Compound  Symmetry  System  measured  Theory  Remark  Result
Ir3LaB2 (10-10) surface  P6/mmm, No. 191  outermost layer LaIr, subsurface B  -  r2SCAN meta-GGA  -  work function Φ 4.1 eV
In4AsP3  Amm2, No. 38  H at an interstitial site (H_i)  -  HSE06 hybrid DFT  -  (0/+1) CTL above the VBM 1.10 eV; (0/+1) CTL below the CBM 0.00 eV
sulvanite (VCu3S4)  -  Cl incorporated on the S sublattice (Cl_S), optimal growth conditions for forming the defect  -  r²SCAN with HSE06 band edges  -  midgap formation energy 1.09 eV
Co12Ca2P7  P-6, No. 174  -  volume 12.17 Å³/atom (diffraction)  r2SCAN meta-GGA  -  volume per atom 12 Å^3/atom
Mo2MgO5 (100) surface  Cmcm, No. 63  outermost layer half a plane of Mo2MgO5, subsurface Mo2MgO5, from the bulk band edges  -  r²SCAN+U  -  ionization potential 4.6 eV
CuInTe2  I-42d  Te on In's site  -  r²SCAN+rVV10 with HSE06 band edges  -  zero-phonon line (ZPL) for hole capture at q = -1 0.63 eV; E_rel (h⁺ capture at q = -1) 0.25 eV; avg. phonon energy (h⁺ capture at q = -1) 8 meV; Huang–Rhys factor S (lower bound, hole capture, q = -1) 30.1; classical barrier for nonradiative hole capture in charge state -1 0.14 eV; emission maximum assuming radiative hole capture by a center of charge -1 0.38 eV
Ba(ClO3)2·H2O  C2/c, No. 15  F incorporated on the O sublattice (FO), position 4e, fractional coordinates 0, 0.8, 0.25, with the crystal's decomposition phases as atomic reservoirs  -  r²SCAN with HSE06 band edges  further charges may be stable  defect formation energy ΔHD,q (q = +1, EF = EV) 0.10 eV; defect formation energy ΔHD,q (q = 0, EF = EV) 2.90 eV; defect formation energy ΔHD,q (q = -1, EF = EV) 6.58 eV
La2Pd2O5  P42/m  Pd on La's site  -  r²SCAN with HSE06 band edges  further charges may be stable  unpaired electron count at charge 0 1; unpaired electron count at charge -1 0.00
olivine magnesium orthosilicate  -  O vacancy (VO), position 8d, fractional coordinates 0.16, 0.53, 0.28, growth limit with the lowest E_form for this defect  -  r²SCAN with HSE06 band edges  further charges may be stable  midgap formation energy 1.60 eV
WN2  Fd-3m  (111) surface, ending in half a plane of N over W  -  r2SCAN meta-GGA  -  surface energy σ 1.4 J m⁻²
FeUSi  Pnma, No. 62  -  -  r2SCAN meta-GGA  -  net magnetization 0.2 μB per atom
clinopyroxene MgGeO3  C2/c  F on O's site, site 8f at 0.12 0.26 0.12  -  HSE06 hybrid DFT  further charges may be stable  (−1/+1) CTL above the VBM 3.81 eV; (−1/+1) CTL below the CBM 0.78 eV